Calculated properties

C14 HfFe2 (space group P63/mmc), at 15 GPa; LDA (VWN); net spin moment: 0.4 Bohr magnetons per atom [experimental value: HfFe2 (Fd-3m) at ambient pressure: saturation moment per atom = 1.12 μB (4.2 K, saturation magnetization)]
orthorhombic NbMo2ReS8 (space group Imm2); MACE-MPA-0 (machine-learned potential) (remark: doubtful: it includes the strain energy of another functional's geometry); heat of formation: -0.8 eV/atom